First-principles data

## TiFe2Ir (F-43m), Ag substituting for Ir, 1 in 8
PBEsol+DMFT results
largest lasting moment of a d shell in the paramagnet: 2.641 μB
largest instantaneous moment of a d shell: 2.840 μB

## Al4Co3Rh (P4/mmm)
DFT (r2SCAN) results
lattice constant a: 2.868 Å
lattice constant c: 11.44 Å

## BeSTe2Zn2 (P63mc), (10-10) face, 3.5 Å slab
DFT (PBEsol) results
surface energy: 0.27 J/m²

## GaIn2PSb2 (I-4m2), (100) face, 10.9 Å slab
DFT (LDA) results
remark: doubtful: it includes the strain energy of another functional's geometry
surface energy: 0.59 J/m²

## GeO2 (Ima2), neutral copper interstitial, calculated in a cell of 36 atoms
hybrid DFT (HSE06) results
theoretical widest gap near the Fermi level: 2.656 eV
theoretical gap between filled and empty levels: 0.000 eV
measured: undoped GeO2 (rutile, P42/mnm): band gap = 4.68 eV (10 K, optical absorption)

## Ag2Cs2HfSe4 (C222), niobium substitutional on hafnium, 1/4 substitution
hybrid DFT (HSE06) results
remark: doubtful: it includes the strain energy of another functional's geometry
substitution energy: 2.32 eV

## AgBiCl6Cs2 (I4/m), (100) face, 11.3 Å slab
DFT (r2SCAN) results
electron affinity: 4.00 eV

## O6Sr2TaY (P21/c), (010) face, 5.9 Å slab
hybrid DFT (HSE06) results
surface energy: 1.08 J/m²

## KRhTe2 (P-3m1), (10-10) face, 7.1 Å slab
PET-OMAD-S (machine-learned potential) results
surface energy: 0.47 J/m²

## Ir2NiPtSi4 (Amm2)
DFT (PBEsol) results
density of states within about 0.4 eV of the Fermi level: 0.290 states/eV per atom

## GeMoSi (Fmm2)
PET-OMAD-S (machine-learned potential) results
volume: 14.0 Å³ per atom

## Ge4Ir2Pt (C2/m), (001) face, 11.3 Å slab
DFT (r2SCAN) results
density of states within about 0.2 eV of the Fermi level: 0.432 states/eV per atom

## Ga2MgPtSr (Imm2), (100) face, 4.4 Å slab
DFT (PBEsol) results
theoretical band gap: 0.00 eV

## CoMoNi2Si5 (Imm2), (100) face, 7.6 Å slab
SevenNet-0 (machine-learned potential) results
surface energy: 1.38 J/m²

## Al5Ni4Ru (P4/mmm), (101) face, 11.4 Å slab
r2SCAN+rVV10 results
surface energy: 2.83 J/m²

## Pd3Au2In3 (P63/mcm), Ag substituting for Au, 1 in 8
DFT (PBEsol) results
density of states within about 0.4 eV of the Fermi level: 0.436 states/eV per atom

## Cu13Zn3 (P-6m2)
HSEsol results
density of states within about 0.4 eV of the Fermi level: 0.213 states/eV per atom

## GeRu3 (P63/mmc)
DFT (r2SCAN) results
bulk modulus: 272 GPa

## Al2AsGaSb2 (I-4m2), (100) face, 10.6 Å slab
HISS results
electron affinity: 4.14 eV

## Co5Fe6Pd (P-3m1), manganese substitutional on cobalt (site 3 of 3), 1/15 substitution
PET-OMat-S (machine-learned potential) results
substitution energy: 0.53 eV

## BSe (Fmm2), freestanding sheet, thickness of 3 layers
rVV10 results
theoretical smallest direct gap: 2.740 eV

## GeO4Sn2Zn (Pm)
r2SCAN+rVV10 results
mean electron mass: 0.35 electron masses

## Ga2MnNi3V2 (Pn-3m)
SevenNet-0 (machine-learned potential) results
transverse speed of sound in a polycrystal: 1.017 km/s
elastic Debye temperature: 150.8 K

## Hf2Ni12Si7 (P-3), germanium substitutional on silicon (6-fold site), 1/14 substitution
hybrid DFT (HSE06) results
density of states within about 0.4 eV of the Fermi level: 0.349 states/eV per atom

## S3Sc2 (Fddd), tin substitutional on scandium (site 2 of 2), 1/16 substitution
hybrid DFT (HSE06) results
theoretical widest gap near the Fermi level: 0.936 eV
theoretical gap between filled and empty levels: 0.000 eV
measured: undoped S3Sc2 (Fddd): band gap = 2.78 eV

## Br3ClCs2Hg (Immm), (100) face, 8.2 Å slab
HISS+SOC results
electron affinity: 3.39 eV

## Y2H2ClI3 (P3m1), neutral Y vacancy (site 1 of 2), 32-atom cell, from the pure elements
MS1 results
remark: doubtful: it includes the strain energy of another functional's geometry
defect formation energy: 9.07 eV

## Cu2LuO2ScSe2 (P4mm), neutral vacancy on the copper sublattice, 32-atom cell, chemical potentials of the pure elements
DFT (PBEsol) results
defect formation energy: 0.00 eV

## ordered Sr0.5Ca0.5CuO2 (I4/mmm)
N12 results
elastic Debye temperature: 513.6 K

## ordered Hf0.8Ti0.2C (I4/m), (100) face, 3.6 Å slab
DFT (PBEsol) results
remark: doubtful
density of states within about 0.2 eV of the Fermi level: 0.290 states/eV per atom

## Nb8Mo6FeNi (Fmmm)
BEEF-vdW results
theoretical band gap: 0.00 eV

## ordered Cd0.25Hg0.25Zn0.5S (Pm), gallium substitutional on cadmium, 1/4 substitution
DFT (r2SCAN) results
lattice constant a: 6.854 Å
lattice constant b: 3.970 Å
lattice constant c: 6.978 Å
mean distance from the doped site to its 4 nearest neighbours: 2.320 Å
change in volume per atom: -0.267 %